Calculated properties

compound & symmetry & case & method & volume [Å³/atom] & lab value \\
\hline
Si2CGe & P3m1 & - & DFT (LDA) & 14.6 & - \\
V2TaMoSi4 & Pmm2 & - & DFT-PBEsol & 13.9 & - \\
Hg2ZnTe3 & C2 & - & DFT-PBE & 31.8 & - \\
cubic indium arsenide & F-43m & - & PBEsol+D3(BJ)-ATM & 27.4 & volume = 27.79 Å³/atom (diffraction) \\
PtCuAl4 & P4/mmm & - & PET-MAD-S 1.6 (machine-learned potential) & 16.7 & - \\
RuCo2Ni2Si10 & I4mm & external pressure of 12 GPa & revTPSS & 12.3 & - \\
h-zirconium ruthenium phosphide & P-62m & - & MACE-MPA-0 (machine-learned potential) & 15.4 & - \\
Rh3Co2Al5 & C2/m & - & PET-OMat-S (machine-learned potential) & 12.8 & - \\
Hg2Zn2S3Se & P3m1 & - & DFT-PBEsol & 23.0 & - \\
Au4CuIn2Sn & Pmm2 & - & DFT-r2SCAN & 20.0 & - \\
niobium phosphide (NbP) & I41md & -1.5% (100) biaxial strain & DFT-PBE & 15.7 & - \\
BaSrHf2O6 & P4/mmm & -1% [010] uniaxial strain & SevenNet-0 (machine-learned potential) & 14.4 & - \\